Simulation summary

| formula | space group | functional | formation energy [eV per atom] | measured |
|---|---|---|---|---|
| matlockite-type BaClF | P4/nmm | rev-vdW-DF2 | -3.49 | - |
| La6Al11TaO28 (lanthanum aluminum tantalum oxide) | #5 | r2SCAN | -3.47 | - |
| CuZnMoO5 (copper zinc molybdenum oxide) | #12 | r2SCAN+U | -1.57 | - |
| Nb3 S2 Te4 | #12 | r2SCAN | -0.76 | - |
| NaSr2UF8 | I4/mmm | r2SCAN+U | -3.95 | - |
| Ag2HgGeSe4 | I-4 | r2SCAN | -0.26 | - |
| Cu1 Ga1 O3 S1 Sr2 | #129 | HSE06 | -2.09 | - |
| MgHgCd2Se4 (magnesium mercury cadmium selenide) | #121 | HSEsol | -0.79 | - |
| indium(II) sulfide | #194 | r2SCAN | -0.71 | InS (Pnnm): formation enthalpy = -140.6 kJ/mol, or -0.7286 eV/atom (298 K) |
| Cs2Mo3O10 (cesium molybdenum oxide) | #15 | r2SCANh | -2.19 | formation enthalpy = -3077 kJ/mol (monoclinic, powder, 298.15 K, solution calorimetry) |
| Co1 O9 Sb2 Sr3 | #12 | r2SCAN+U+rVV10 | -2.40 | - |
| magnesium difluoride | #205 | r2SCAN | -3.78 | MgF2 (sellaite, P42/mnm): formation enthalpy = -1124.2 kJ/mol (298.15 K) |